## Sr2Zn2InGa5 in C2
r²SCAN+SOC results
density of states N(E) averaged over approximately E_F ± 0.2 eV: 0.322 states/eV per atom

## Mn3Pt4Ni4 in Immm, -1.5% biaxial strain in the (001) plane
r²SCAN results
remark: not the ground state
net spin moment: 1.4 μ_B/atom

## Zr₂₇O₄₉ in #156, under biaxial strain of -0.8% in the (11-20) plane
HSE12 results
calculated lowest direct bandgap: 1.046 eV

## CuNb2Sb3 in P-4m2
GGA-PBEsol results
cell volume per atom: 19 Å³/atom

## AgPt₂ in #139
SevenNet-0 (machine-learned potential) results
cell volume per atom: 16 Å³/atom

## W4Se5Te3 in Cm
r²SCAN+D3(BJ) results
lattice constant a: 27.77 angstrom
b lattice parameter: 3.385 angstrom
unit-cell parameter c: 5.846 angstrom
mass per unit volume: 9.313 g/cm3
mean nearest-neighbour distance: 2.577 angstrom
cell angle beta (conventional cell): 101.0 deg

## Mg₃BN₃ in #123, under biaxial strain of +0.75% in the (100) plane
GW (G0W0 from r²SCAN) results
calculated bandgap: 1.7 eV

## zinc-blende GaSb, -2.4% equibiaxial strain in (001), other strain components zero
GGA-PBEsol results
remark: without LO-TO splitting
maximum zone-center phonon frequency (no LO-TO splitting): 236 cm⁻¹
experiment: GaSb (F-43m): highest zone-centre phonon 226 cm⁻¹ (by Raman scattering, on a bulk sample)

## VRb₂Br₅ in #107
PET-OMat-S (machine-learned potential) results
remark: without LO-TO splitting
maximum zone-center phonon frequency (no LO-TO splitting): 302 cm⁻¹

## ZnCoIr₂ in #12, spin spiral, turn angle 120°
DFT-LDA results
density of states N(E) averaged over approximately E_F ± 0.4 eV: 1.186 states/eV per atom
largest on-site spin moment: 0.000 Bohr magnetons

## RuZr₂Hf₃N₆ in #156
HISS results
density of states N(E) averaged over approximately E_F ± 0.4 eV: 0.210 states/eV per atom

## ZrHfSiSe₆ in #156
DFT-LDA results
remark: doubtful: it includes the strain energy of another functional's geometry
ΔH_f: -0.7 eV atom⁻¹